Computed values

Formula, Space group, Case, Functional, Remark, Result, measured
trigonal Te, P3121, -1.5% biaxial strain in the (10-10) plane, GGA-PBE, -, average volume per atom 34.6 Å³/atom, unstrained Te (P3121): volume = 33.94 Å³/atom (diffraction)
ClSi2Y3, "P-3m1, #164", -, PET-OMAD-S (machine-learned potential), -, E_form -1.03 eV/atom, -
Se5TaV, "I4mm, #107", -, GGA-PBE, -, density of states within about 0.2 eV of the Fermi energy 0.638 states/eV per atom; degree of spin polarisation around E_F 10.78 %, -
CPH6F, -, isolated sheet, HSE06@PBE, -, calculated VBM–CBM gap 5.55 eV, -
Cd4SSe2Te, "Pmm2, #25", +3% uniaxial strain along [100], Stillinger-Weber (force field), -, average volume per atom 28.8 Å³/atom, -
GeSi2, "P3m1, #156", -0.8% biaxial strain in the (11-20) plane, HSE06, -, calculated minimum vertical band gap 1.882 eV, -
GaIn2N6Sc3, "C2/m, #12", -, GGA-PBE, doubtful: it includes the strain energy of another functional's geometry, E_form -0.79 eV/atom, -
Al8Co4Hf, "I4/mmm, #139", +3% biaxial strain in the (110) plane, MACE-MPA-0 (machine-learned potential), -, average volume per atom 14.3 Å³/atom, -
ordered Ge0.4Si0.6, "R-3m, #166", -, Tersoff (force field), -, average volume per atom 21.0 Å³/atom, -
AsFNa4, "R-3m, #166", -, rSCAN, -, calculated VBM–CBM gap 0.50 eV, -
AuInSn, "Amm2, #38", +1% uniaxial strain along [001], r²SCAN, -, maximum first-shell bond length around gold 2.908 Å; mean lateral strain ε_lat -0.363 %, -
ordered W0.5Mo0.5Te2, "P2_1/m, #11", -, PBE+D3(BJ), -, lattice parameter a 6.296 Å; cell parameter along the b axis 3.484 Å; lattice parameter c 13.42 Å; ρ_calc 8.934 g/cm³; average nearest-neighbour interatomic distance 2.737 Å; angle β between the conventional lattice vectors a and c 93.48 degrees, -
Br6Cs2PbSn, "Fm-3m, #225", "+1.6% uniaxial strain along [001], other dimensions held", r²SCAN, -, direction-averaged hole mass m_h (harmonic mean) 0.127 mₑ; strain energy 1.371 meV atom⁻¹; stress along the uniaxial loading direction (positive for tension) 0.726 GPa, -
AuCuSn8, C222, -, vdW-DF-cx, -, average volume per atom 25.0 Å³/atom, -
Al2LaO6Y, "P-3m1, #164", -, GGA-PBE, without LO-TO splitting, highest phonon wavenumber at q = 0 (without LO–TO splitting) 855 1/cm, -
AuCl6Cs2Ga, "Pmn2_1, #31", at 4 GPa, PET-OMat-S (machine-learned potential), -, average volume per atom 26.1 Å³/atom, -